{"formula": "GeSi3C3Sn", "sg": "P3m1", "xc": "optB88-vdW", "DOS within ~0.4 eV of E_F [states/eV per atom]": 0.140}
{"formula": "wurtzite AlN", "sg": "P63mc", "case": "+1.6% biaxial strain in the (10-10) plane, other dimensions held", "xc": "DFT-PBEsol", "strain energy [meV atom⁻¹]": 7.548, "average in-plane stress (σ_xx + σ_yy)/2 (tensile > 0) [GPa]": 7.181}
{"formula": "SnCuAg2", "sg": "Pmn2_1", "xc": "SevenNet-0 (machine-learned potential)", "remark": "without LO-TO splitting", "highest optical phonon frequency at Γ [cm⁻¹]": 160}
{"formula": "InGaS2", "sg": "P-3m1", "xc": "PET-OMAD-S+D3(BJ) (machine-learned potential)", "remark": "without LO-TO splitting", "highest optical phonon frequency at Γ [cm⁻¹]": 332}
{"formula": "GeSiO4", "sg": "F-43m", "xc": "DFT-PBE", "formation energy per atom [eV per atom]": -2.14}
{"formula": "ZrHfS4", "sg": "P2/m", "xc": "GW (G0W0 from PBE)", "theoretical E_g^dir [eV]": 1.734}
{"formula": "GaN", "sg": "P-6m2", "measured": "GaN (P63mc): formation enthalpy -160 kJ/mol, or -0.81 eV/atom (298 K, thermochemical tables)", "xc": "MACE-MPA-0 (machine-learned potential)", "formation energy per atom [eV per atom]": 0.28}
{"formula": "NbInO4", "sg": "Pban", "xc": "DFT-PBEsol", "remark": "doubtful: it includes the strain energy of another functional's geometry", "formation energy per atom [eV per atom]": -2.20}
{"formula": "ZnSnS2", "sg": "P4mm", "xc": "rev-vdW-DF2", "remark": "doubtful: the cell is unstable against strain in DFT", "C11 [GPa]": 55.19, "C12 [GPa]": 121.9, "C13 [GPa]": 10.83, "C33 [GPa]": 26.58, "C44 [GPa]": 2.66}
{"formula": "PtZrS4", "sg": "P3m1", "xc": "DFT-PBE", "hole effective mass (harmonic mean over directions) [m_e]": 1.180}
{"formula": "HfSSe", "sg": "P3m1", "case": "+3% biaxial strain in the (0001) plane, other dimensions held", "xc": "DFT (LDA)", "theoretical E_g^dir [eV]": 1.108}
{"formula": "TaO2", "case": "sheet", "xc": "revPBE", "vacuum work function [eV]": 6.81}
{"formula": "ZnSiN2", "sg": "P21/c", "xc": "PET-MAD-S 1.6 (machine-learned potential)", "Hill shear modulus [GPa]": 92.29, "E_VRH [GPa]": 236.9, "relative energy E_rel (reference: Pna21 structure) [meV atom⁻¹]": 93.92, "Poisson's ratio (Hill)": 0.284, "aggregate compressional wave velocity V_P [km s⁻¹]": 8.095, "v_t (polycrystal) [km s⁻¹]": 4.449}
{"formula": "Ba3EuSi8", "sg": "Cmmm", "xc": "DFT-PBEsol", "ρ [g cm⁻³]": 4.669, "nearest-neighbor distance averaged over all atoms [angstrom]": 2.681, "cell parameter a [angstrom]": 8.302, "unit-cell parameter b [angstrom]": 9.640, "unit-cell parameter c [angstrom]": 7.009, "mean Eu-site bond distance (CN = 12) [angstrom]": 3.349}
{"formula": "In3P2As", "sg": "P3m1", "case": "-1.5% biaxial strain in the (0001) plane", "xc": "GLLB-SC", "theoretical E_g^dir [eV]": 0.773}
{"formula": "InBi2N3", "sg": "I4/mmm", "xc": "DFT-PBE", "formation energy per atom [eV per atom]": 0.63}
{"formula": "AlMn2B2 MAB phase", "case": "-1.2% uniaxial strain along [100]", "xc": "DFT-PBE", "magnetic moment [μ_B/atom]": 0.16}
{"formula": "KLiTa2O6", "sg": "Cmmm", "xc": "DFT-PBEsol", "minimum optical phonon frequency ω_min at the Γ point (imaginary modes negative) [cm⁻¹]": -205.2}
{"formula": "Mn2PBr", "sg": "R3m", "xc": "DFT (LDA)", "average v_F [10⁵ m/s]": 1.701, "highest spin magnetic moment among all atomic sites [μB]": 3.285}
{"formula": "CoIrSi2", "sg": "Pmc2_1", "xc": "PET-OMat-S (machine-learned potential)", "minimum optical phonon frequency ω_min at the Γ point (imaginary modes negative) [cm⁻¹]": 112.3}
{"formula": "Ti2CrN3", "sg": "Immm", "case": "-1.6% biaxial strain in the (001) plane", "xc": "DFT-PBEsol", "magnetic moment [μ_B/atom]": 0.32}
{"formula": "B2 RuSc", "case": "-0.75% biaxial strain in the (001) plane", "xc": "PW91", "DOS within ~0.2 eV of E_F [states/eV per atom]": 0.925, "average v_F [10⁵ m/s]": 5.112}
{"formula": "LaMn2Si2", "sg": "I4/mmm", "case": "+3% biaxial strain in the (001) plane", "measured": "LaMn2Si2 (I4/mmm): net moment 0.688 μB/atom (give or take 0.08, the ferromagnetic component of a canted order, at 3 K, by neutron diffraction, on a powder)", "xc": "DFT-PBEsol", "magnetic moment [μ_B/atom]": 0.69}
{"formula": "VTiSi2", "sg": "Pmm2", "case": "+2.4% biaxial strain in the (010) plane, other dimensions held", "xc": "DFT (r2SCAN)", "remark": "doubtful", "strain energy [meV atom⁻¹]": 13.82}